| Formula | Symmetry | Case | Method | Remark | Electron affinity [eV] | experimental value |
|---|---|---|---|---|---|---|
| BiInSe₂Te | R3m, no. 160 | two-dimensional structure, 1-layer-thick film | PBE+D3(BJ) | - | 4.83 | - |
| GaS | R3m, no. 160 | two-dimensional structure, N = 2 layers | PBE+D3(BJ) | - | 3.82 | - |
| In₃GaN₄(010) | Cm, no. 8 | 6.9 Å slab | DFT (PBEsol) | - | 4.79 | - |
| Cd₂ZnSTe₂(010) | Cm, no. 8 | 6.6 Å slab | PBE0@PBE | - | 3.30 | - |
| phenacite-type Ge₃N₄(0001) | - | 4.7 Å slab | HSE06@PBE | - | 5.68 | - |
| TaVO5 | P21/m | (010) surface, 9.3 Å film | MS2 | - | 5.12 | - |
| Al2PAs | P3m1 | (11-20) surface, 7.9 Å film | DFT (PBEsol) | - | 3.99 | - |
| PbSnSe₂(112̄0) | R3̄m, no. 166 | 4.3 Å slab | DFT (PBEsol) | - | 3.47 | - |
| zinc-blende AlAs | F-43m | (110) surface, 16.1 Å film | PBE+D3 | - | 4.34 | AlAs (F-43m): electron affinity 3.5 eV (approximate value) |
| K₃Cl₂Br(001) | Immm, no. 71 | 6.9 Å slab | PBE+D3(BJ) | - | 0.78 | - |
| 3R-MoSe2 | R3m | sheet, 2 layers | HSE06@PBE | doubtful | 3.61 | - |
| bismuthinite (Bi₂S₃) | - | two-dimensional structure, N = 2 layers | r2SCAN+D3(BJ) | - | 4.08 | - |
| double perovskite Ba₂YNbO₆(110) | - | 9.0 Å slab | r2SCAN meta-GGA | - | 2.76 | - |
| Mg₂CdZnO₄(112̄0) | P3m1, no. 156 | 4.9 Å slab | DFT-LDA | - | 4.09 | - |
| rock-salt MgS | Fm-3m | (001) surface, 13.1 Å film | PW91 | - | 2.83 | - |
| SrCaPCl | P4/mmm | (110) surface, 12.1 Å film | rSCAN | - | 2.54 | - |
| ZrSSe | P3̄m1, no. 164 | two-dimensional structure, N = 4 layers | rev-vdW-DF2 | - | 5.47 | - |
| Ga₂PAs(112̄0) | P3m1, no. 156 | 5.9 Å slab | LDA+SOC | - | 4.82 | - |
| γ-GaSe | R3m, no. 160 | two-dimensional structure, N = 2 layers | r2SCAN+D3(BJ) | - | 3.66 | GaSe (phase not stated): electron affinity 3.35 eV |
| Sr2ZrTiO6 | I4/m | (100) surface, 8.4 Å film | DFT (PBE) | - | 2.98 | - |
| LiAlH₄(110) | P4̄3m, no. 215 | 5.7 Å slab | r2SCAN meta-GGA | - | 2.30 | - |
| HfZrO₄(110) | I4₁/a, no. 88 | 3.6 Å slab | WC | - | 2.42 | - |
| MgZnTe₂(112̄0) | R3m, no. 160 | 4.4 Å slab | HSEsol | - | 2.84 | - |
| α-GeSe | - | two-dimensional structure, N = 4 layers | LAK | - | 3.53 | GeSe (Pnma): electron affinity 4.27 eV (ionisation energy less the band gap) |
| InGaPAs(112̄0) | R3m, no. 160 | 4.1 Å slab | revPBE+D3(BJ) | - | 3.49 | - |
| 2H-WSSe | - | two-dimensional structure, N = 3 layers | rev-vdW-DF2 | doubtful | 5.49 | - |
| HgMg₄Te₅(100) | I4̄, no. 82 | 5.1 Å slab | RPBE | - | 3.43 | - |
| Sn₄S₇Se | Cm, no. 8 | two-dimensional structure, 1-layer-thick film | HSE06@PBE | doubtful | 5.00 | - |
| RbKS3 | Cmc21 | (100) surface, 7.4 Å film | r2SCAN meta-GGA | - | 2.71 | - |
| WMoS₂Se₂ | Pm, no. 6 | two-dimensional structure, N = 2 layers | vdW-DF | doubtful | 4.96 | - |
| low quartz (SiO₂) | - | (0001) facet, 7.3 Å slab | vdW-DF | - | 5.13 | SiO2 (amorphous): electron affinity 0.9 eV (300 K, approximate) |
| CaInAlO₄(112̄0) | R3m, no. 160 | 5.1 Å slab | DFT (PBE) | - | 3.28 | - |